At the HSE06 level, the lanthanum vanadium nickel oxide La2VNiO6 (R-3) ((0001)-plane biaxial strain: -0.5%) (remark: not the ground state) shows a computed electronic band gap of 2.7 eV. Experimentally, WSe2 (phase not stated) has a band gap of 1.2 eV (indirect, bulk, p-type). At the OFR2 level, WSe2 (Pa-3) (at 8 GPa) shows a computed electronic band gap of 0.0 eV. According to HSE06, SrCaAg2AsP (P-3m1) ((0001)-plane biaxial strain: -1.5%) has a computed electronic band gap of 0.7 eV. Experiment gives Mn3Ge (phase not stated) a band gap of 0 eV (a metal, no gap). At the HSE06 level, the manganese germanide Mn3Ge (I4/mmm) shows a computed electronic band gap of 0.0 eV. At the GW (G0W0@HSE06) level, Cs2La2TeSe3 (P3m1) (+3% biaxial strain in the (11-20) plane, other dimensions held) shows a computed electronic band gap of 2.9 eV. At the HSE06 level, Al2SnSe (I-42d) (at 4 GPa) shows a computed electronic band gap of 1.6 eV. According to PBEsol, Cu2GaAlS2Se2 (C2) has a computed electronic band gap of 0.9 eV. According to SCAN0, Bi2YS4Cl (C2/m) (pressure: 1.5 GPa) has a computed electronic band gap of 3.3 eV. According to HSE06, the cesium cadmium fluoride Cs2CdF4 (I4/mmm) has a computed electronic band gap of 6.1 eV. According to r2SCAN, intermetallic LaPt2Sn2 (P4/nmm) has a computed electronic band gap of 0.0 eV. According to PBE0, the barium strontium chloride BaSrCl4 (P4/mmm) ((110)-plane biaxial strain: +1.6%) has a computed electronic band gap of 7.0 eV. At the PBEsol level, ZnGaAlS4 (I-4) (-2.4% biaxial strain in the (001) plane) shows a computed electronic band gap of 2.8 eV. At the r²SCANh level, LuBiC3N6 (R3) (+2% biaxial strain in the (0001) plane, other dimensions held) shows a computed electronic band gap of 4.0 eV. According to HSE06, the lead tin magnesium telluride PbSn2Mg2Te5 (I4mm) (under uniaxial strain of +3% in the [110] direction) has a computed electronic band gap of 0.7 eV. According to HSE06+D3, CO2 (Pa-3) (at 2 GPa) has a computed electronic band gap of 8.8 eV. According to HSE12s+SOC, Co5Ga4Al (P4/mmm) (+1.5% uniaxial strain along [110], other dimensions held) has a computed electronic band gap of 0.0 eV. According to HSE06, the rubidium copper calcium sulfide RbCuCaS2 (Cmme) has a computed electronic band gap of 3.5 eV. When unstrained TiO2 (phase not stated) is measured, the band gap is 3.05 eV (at T above 800 K). According to PBEsol, ramsdellite TiO2 (Pnma) (under uniaxial strain of -1.2% in the [001] direction) has a computed electronic band gap of 2.6 eV. At the HSE06 level, Fe5Ru4Si3 (Imm2) shows a computed electronic band gap of 0.0 eV. According to r2SCAN, intermetallic HfRuRhIn (P-43m) ((111)-plane biaxial strain: +1.5%) has a computed electronic band gap of 0.0 eV. At the LAK level, the nickel gallium selenide NiGaSe2 (P-4m2) (pressure: 3 GPa) shows a computed electronic band gap of 0.0 eV. According to HSE12, the lead cadmium selenide PbCd4Se5 (Imm2) has a computed electronic band gap of 2.1 eV. According to HSE06, the gold indium antimonide Au6InSb (Pmm2) (under uniaxial strain of +1.5% in the [100] direction) has a computed electronic band gap of 0.0 eV. According to HSE06+D3, the tin platinum sulfide SnPtS4 (P-3m1) has a computed electronic band gap of 1.3 eV. At the HSE06 level, the zirconium titanium chromium nitride Zr2Ti2CrN5 (Cm) (all spins aligned parallel) shows a computed electronic band gap of 0.0 eV. As measured, C18H10Cl2O2S2 (P-1) at ambient pressure has an optical gap of 2.08 eV (295 K, optical spectroscopy). According to r²SCAN+D3(BJ), C18H10Cl2O2S2 (P-1) (at 1 GPa) has a computed electronic band gap of 1.4 eV. In experiments on unstrained Al2SiO5 (kyanite, P-1), the band gap is 9.4 eV (300 K, normal-incidence specular reflectance). At the HSE06 level, kyanite (Al2SiO5) (P-1) (-1.2% biaxial strain in the (100) plane) shows a computed electronic band gap of 7.9 eV. According to GW (G0W0@PBE), the sodium scandium oxide NaScO2 (R-3m) has a computed electronic band gap of 3.3 eV. According to r²SCANh, In5AlP5Sb (P3m1) has a computed electronic band gap of 0.2 eV. According to B1WC, InAl5As5Sb (Cm) (under uniaxial strain of -0.8% in the [010] direction) has a computed electronic band gap of 1.7 eV. At the r2SCAN level, NbAg8 (I4/mmm) shows a computed electronic band gap of 0.0 eV. Experiment gives BaSbO3 (breathing-distorted cubic perovskite, Fm-3m) at ambient pressure a smallest direct gap of 2.54 eV (powder, 300 K, diffuse reflectance spectroscopy). According to HSE06, BaSbO3 (Pm-3m) (pressure: 2 GPa) has a computed electronic band gap of 0.0 eV.